At the HSE06 hybrid DFT level, SiGe (Pmma) (ε$_{biax}$ = -1% in the (001) plane) shows a computed lowest direct band-gap energy E$_{dir}$ of 1.226 eV.

At the DFT (PBE) level, rhombohedral germanium telluride (ε$_{biax}$ = +1% in the (0001) plane) shows an average volume per atom of 28.2 Å³ per atom. When unstrained GeTe (Fm-3m) is measured, the volume is 26.81 Å³/atom (diffraction).

At the AM05 level, zinc-blende GaAs (F-43m) (at 3 GPa) shows a computed lowest direct band-gap energy E$_{dir}$ of 0.768 eV. In the lab, GaAs (sphalerite, F-43m) at ambient pressure shows a band gap of 1.43 eV (at Γ).

At the r2SCAN meta-GGA level, HfRuPtSi$_{2}$ (I-4m2) shows a C33 of 380.1 GPa, a C44 of 76.14 GPa, a direction-averaged Drude plasma frequency of 5.039 eV, a bare in-plane plasma frequency ω$_{p}$,ab of 4.408 eV, a free-carrier plasma energy in the c direction of 6.109 eV and a direction-averaged ρλ of 13.46 10⁻¹⁶ Ω m².

According to revTPSS, rock-salt NaBr (Fm-3m) has a m$_{h}$* (harmonic average over directions) of 1.038 m₀.

According to DFT (PBEsol), wurtzite aluminum phosphide (P6$_{3}$mc) has an average volume per atom of 20.5 Å³ per atom.

According to rev-vdW-DF2, Cu2O (Pn-3m) (-0.5% biaxial strain in the (001) plane) has an average volume per atom of 13.2 Å³ per atom. Measurements on unstrained Cu2O (Pn-3m) find a volume of 12.96 Å³/atom (diffraction).

At the PW91 level, δ-AuSn shows a density of states N(E) averaged over approximately E$_{F}$ ± 0.2 eV of 0.325 states/eV per atom and an average electron speed at the Fermi level of 11.53 10⁵ m/s.

At the GW (G0W0@PBE) level, ScInN$_{2}$ (I-42d) shows a computed lowest direct band-gap energy E$_{dir}$ of 3.064 eV.

According to DFT (PBE), Li$_{8}$SeO$_{3}$ (Pm-3m) has a transverse sound velocity v$_{t}$ of the polycrystalline aggregate of 3.496 km s⁻¹ and a Debye temperature from elastic wave velocities of 528.0 K.

At the DFT (PBEsol) level, HfZr$_{3}$N$_{4}$ (Pm-3m) shows a density of states N(E) averaged over approximately E$_{F}$ ± 0.4 eV of 0.317 states/eV per atom, a G$_{VRH}$ of 165.0 GPa, a Hill-averaged Young's modulus of 412.7 GPa, a largest normal-mode wavenumber at the simulation cell's Brillouin-zone center of 512.8 1/cm, a ΔH$_{mix}$ relative to ZrN (Fm-3m) and HfN (Fm-3m) of 2.157 meV/atom and a Voigt-Reuss-Hill Poisson ratio ν$_{VRH}$ of 0.251.

According to DFT (PBEsol), zinc-blende InP (F-43m) (+2.4% uniaxial strain along [111]) has a computed lowest direct band-gap energy E$_{dir}$ of 0.406 eV. When unstrained InP (zinc blende, F-43m) is measured, the band gap is 1.34 eV (300 K).

At the DFT (PBEsol) level, TiAl (P-3m1) (remark: without LO-TO splitting) shows a highest Γ-point phonon frequency of 348 1/cm.

According to PET-OMAD-S (machine-learned potential), NiAs-type cobalt arsenide (remark: without LO-TO splitting) has a highest Γ-point phonon frequency of 322 1/cm.

At the GFN1-xTB (tight binding) level, CaF2-type cobalt disilicide shows a lowest zone-centre optic mode frequency (negative when imaginary) of 309.0 1/cm.

At the GW (G0W0@PBE) level, zinc-blende AlAs (F-43m) (on the lattice of GaAs) shows a computed lowest direct band-gap energy E$_{dir}$ of 3.043 eV. Experimentally, unstrained AlAs (zincblende, F-43m) has a smallest direct gap of 3.03 eV (300 K, excitonic gap, photoluminescence).

According to DFT (PBEsol), Ti$_{2}$CS MAX phase (ε$_{biax}$ = +1% in the (0001) plane) has an electron-phonon resistivity at 300 K of 16.0 micro-ohm cm. Measurements on unstrained Ti2CS (211 MAX phase, P63/mmc) find a resistivity of 52 μΩ cm (300 K).

At the HSE06 hybrid DFT level, Li2O (Fm-3m) (+1% biaxial strain in the (001) plane) shows a computed lowest direct band-gap energy E$_{dir}$ of 6.962 eV.

According to DFT-LDA, wulfenite (lead molybdate) (I4$_{1}$/a) has an electron band mass of 0.88 m₀.

At the r2SCAN meta-GGA level, B2 cesium chloride (external pressure of 4.5 GPa) shows an average volume per atom of 30.1 Å³ per atom. Experimentally, CsCl (Pm-3m) at ambient pressure has a volume of 34.84 Å³/atom (diffraction).

At the SCAN level, AlPSe$_{4}$ (I-4) (remark: doubtful) shows a m$_{h}$* (harmonic average over directions) of 0.829 m₀.

At the r2SCAN meta-GGA level, 6H-silicon carbide (P6$_{3}$mc) shows an electron band mass of 0.59 m₀. When it is measured, the electron mass is 0.61 m_e (6H).

At the SevenNet-l3i5 (machine-learned potential) level, Ti$_{2}$NbCN$_{2}$ (I4mm) shows an average volume per atom of 10.3 Å³ per atom.

At the DFT-LDA level, SrMgO2 (P4/mmm) (remark: doubtful: the cell and its end members may not have kept one structure) shows a ΔH$_{mix}$ relative to SrO (Fm-3m) and MgO (Fm-3m) of 367.0 meV/atom.